WC gives NbAu2 (P6/mmm) (at 12 GPa) a density of states within about 0.2 eV of the Fermi level of 0.300 states/eV per atom and a mean Fermi velocity of 6.436 10⁵ m/s. LDA gives TaMoPtNi (Pmmm) a density of states within about 0.2 eV of the Fermi level of 0.739 states/eV per atom and a mean Fermi velocity of 3.941 10⁵ m/s. TM gives Au3Cu (I4/mmm) a density of states within about 0.2 eV of the Fermi level of 0.277 states/eV per atom and a mean Fermi velocity of 11.32 10⁵ m/s. r2SCAN predicts that TaOs2In (Fm-3m) has a density of states within about 0.2 eV of the Fermi level of 0.033 states/eV per atom. r²SCAN+SOC gives Mg6Rh2Pd (P-3m1) a density of states within about 0.2 eV of the Fermi level of 0.259 states/eV per atom. rev-vdW-DF2 predicts that Ca2AgAu (Amm2) has a density of states within about 0.2 eV of the Fermi level of 0.578 states/eV per atom and a mean Fermi velocity of 5.176 10⁵ m/s. r²SCAN+rVV10 predicts that Au2SnSb (R-3m) ((11-20) plane strained biaxially by +0.75%) has a density of states within about 0.2 eV of the Fermi level of 0.441 states/eV per atom, a mean Fermi velocity of 10.41 10⁵ m/s, an energy relative to the unstrained cell of 0.800 meV/atom and a mean in-plane stress, positive in tension of 0.721 GPa. LDA gives rock-salt zirconium nitride (Fm-3m) ((111) plane strained biaxially by +3%) a density of states within about 0.2 eV of the Fermi level of 0.318 states/eV per atom, a mean Fermi velocity of 10.16 10⁵ m/s, a Drude plasma energy (mean over directions) of 8.628 eV, a Drude plasma energy (in the basal plane) of 8.555 eV, a Drude plasma energy (along c) of 8.774 eV and a resistivity times mean free path, ρλ (mean over directions) of 6.908 10⁻¹⁶ Ω m². Experiment gives ZrN (Fm-3m) a plasma energy of 8.08 eV (film, Drude-Lorentz fit to a published dielectric function), a plasma energy of 7.35 eV (film, 295 K, Drude-Lorentz fit to published optical spectra) and a plasma energy of 8.07 eV (at room temperature, by spectroscopic ellipsometry, on an epitaxial film). HSE06 gives Sr2OsRuFe2Si4 (C222) (remark: not the ground state) a density of states within about 0.2 eV of the Fermi level of 0.272 states/eV per atom, a spin polarisation near the Fermi level of 15.53 % and a largest spin moment on one atom of 2.939 μB. PBEsol+D3(BJ) gives AgZn5 (P-62m) a density of states within about 0.2 eV of the Fermi level of 0.145 states/eV per atom. rVV10 predicts that Hf2PtSe4Te2 (P3m1) has a density of states within about 0.2 eV of the Fermi level of 0.178 states/eV per atom, a shear modulus (Hill average) of 20.96 GPa, a Young's modulus (Hill average) of 52.42 GPa, an elastic constant C11 of 102.0 GPa, an elastic constant C12 of 26.29 GPa and an elastic constant C13 of 16.22 GPa. optB88-vdW predicts that Cu2Ga3 (P-3m1) has a density of states within about 0.2 eV of the Fermi level of 0.395 states/eV per atom. vdW-DF3-opt1 gives indium(I) selenide (C2/m) a density of states within about 0.2 eV of the Fermi level of 0.218 states/eV per atom. r2SCAN predicts that Sc6SiGeC2 (Fm-3m) ((001) plane strained biaxially by +1.6%) has a density of states within about 0.2 eV of the Fermi level of 0.469 states/eV per atom, an energy relative to the unstrained cell of 7.761 meV/atom and a mean in-plane stress, positive in tension of 4.291 GPa. PBEsol predicts that Si4GeSn3 (Cm) (-3% uniaxial strain along [100]) has a density of states within about 0.2 eV of the Fermi level of 0.050 states/eV per atom, an energy relative to the unstrained cell of 7.700 meV/atom and a uniaxial stress, positive in tension of -3.234 GPa. r2SCAN gives ScZrNi2 (P4/mmm) (on the lattice of ScZrRu2) a density of states within about 0.2 eV of the Fermi level of 0.862 states/eV per atom, a mean Fermi velocity of 4.165 10⁵ m/s, a Drude plasma energy (mean over directions) of 5.292 eV, a Drude plasma energy (in the basal plane) of 5.446 eV, a Drude plasma energy (along c) of 4.971 eV and a resistivity times mean free path, ρλ (mean over directions) of 8.347 10⁻¹⁶ Ω m².